Calculated properties

r-boron nitride (external pressure of 3 GPa) was studied in optB88-vdW, where its mean atomic volume equals 8.4 Å3/atom. Experimentally, BN (F-43m) at ambient pressure has a volume of 5.91 Å³/atom (diffraction).

CrMnPt6 (P4/mmm) (+2% isotropic strain within the (110) plane) was studied in PBEsol, where its mean atomic volume equals 14.8 Å3/atom.

In4Ga2P5As (P3m1) (under uniaxial strain of +1.5% in the [1-100] direction) was studied in PET-MAD-S 1.6 (machine-learned potential), where its mean atomic volume equals 24.5 Å3/atom.

Within MACE-MPA-0 (machine-learned potential), BeZnTe2 (Pna2_1) is found to have a mean atomic volume of 26.3 Å3/atom.

MgZr4Co5 (P4/mmm) was studied in LDA (remark: doubtful), where its mean atomic volume equals 14.6 Å3/atom.

Within PBEsol, C14H14I6Sn (Cc) (at 3 GPa) is found to have a mean atomic volume of 13.3 Å3/atom. Measurements on C14H14I6Sn (Cc) at ambient pressure find a volume of 16.88 Å³/atom (300 K, diffraction).

Ba3CaHf2O8 (P-3m1) was studied in PBEsol, where its mean atomic volume equals 17.7 Å3/atom.

Ni2SiGe (Fm-3m) was studied in r2SCAN, where its mean atomic volume equals 11.8 Å3/atom.

Within r2SCAN-L, CaPt2ZnSi (P4/nmm) is found to have a mean atomic volume of 18.1 Å3/atom.

Within PBEsol, CaTiF5 (C2/c) is found to have a mean atomic volume of 14.8 Å3/atom. Measurements on it find a volume of 14.94 Å³/atom (293 K, diffraction).

Within MACE-MPA-0 (machine-learned potential), Cu3TaS3Te (R3m) (-1% uniaxial strain along [1-100]) is found to have a mean atomic volume of 22.8 Å3/atom.

Within PET-OMat-S (machine-learned potential), Hf2Cu6C (Fm-3m) is found to have a mean atomic volume of 13.4 Å3/atom.

Within r2SCAN, CMn2 (P-3m1) is found to have a mean atomic volume of 10.4 Å3/atom.

Cu7Cd (Fm-3m) (external pressure of 20 GPa) was studied in PBEsol, where its mean atomic volume equals 11.2 Å3/atom.

RuCo2NiRh2Al6 (Pmm2) was studied in r2SCAN, where its mean atomic volume equals 12.4 Å3/atom.

Ta4NbV3Fe4 (P2/m) was studied in r2SCAN, where its mean atomic volume equals 14.1 Å3/atom.

MgPb4S3Se2 (R3m) was studied in HSE06, where its mean atomic volume equals 33.4 Å3/atom.

Within r2SCAN, SnGeCSi5 (P222) (under uniaxial strain of +3% in the [001] direction) is found to have a mean atomic volume of 19.2 Å3/atom.

Hf4AgIn3 (I4/mmm) (+2% isotropic strain within the (100) plane) was studied in r2SCAN, where its mean atomic volume equals 21.1 Å3/atom.

Ni3Cu7 (C2/m) (+1% isotropic strain within the (010) plane) was studied in PET-OMat-S (machine-learned potential), where its mean atomic volume equals 11.5 Å3/atom.

Within PET-OMat-S (machine-learned potential), Mn2HgC (R-3m) is found to have a mean atomic volume of 12.8 Å3/atom.

fergusonite cerium niobate was studied in CHGNet 0.3.0 (machine-learned potential), where its mean atomic volume equals 13.7 Å3/atom. Experimentally, it has a volume of 13.52 Å³/atom (diffraction).

Within BEEF-vdW, NpAsTe (P4/nmm) (+1% uniaxial strain along [001]) is found to have a mean atomic volume of 26.2 Å3/atom.

Within optPBE-vdW, TaNbNiAl5 (Pmm2) is found to have a mean atomic volume of 15.6 Å3/atom.

Within vdW-DF-C09, HgBrI (Cmc2_1) (external pressure of 4 GPa) is found to have a mean atomic volume of 28.3 Å3/atom.

Within HSE06+D3, C36H30Te6 (P-1) is found to have a mean atomic volume of 12.6 Å3/atom.

Mn2Zr2CSi2 (I4/mmm) was studied in HSEsol (remark: doubtful), where its mean atomic volume equals 15.0 Å3/atom.

CuAuAl2Se4 (I-4) (at 2 GPa) was studied in SevenNet-0+D3(BJ) (machine-learned potential), where its mean atomic volume equals 22.2 Å3/atom.

Within HSE06, alpha-niobium dioxide (I4_1/a) (-0.5% isotropic strain within the (001) plane) is found to have a mean atomic volume of 11.6 Å3/atom. When unstrained NbO2 (I41/a) is measured, the volume is 11.72 Å³/atom (diffraction).

Within PBEsol, Sc8Au6CdIn (C2/m) is found to have a mean atomic volume of 19.5 Å3/atom.

Within HSE06, W2Co3Cu (R-3m) is found to have a mean atomic volume of 12.7 Å3/atom.

Hf2CN (C2/m) (at 1.5 GPa) was studied in r2SCAN, where its mean atomic volume equals 11.9 Å3/atom.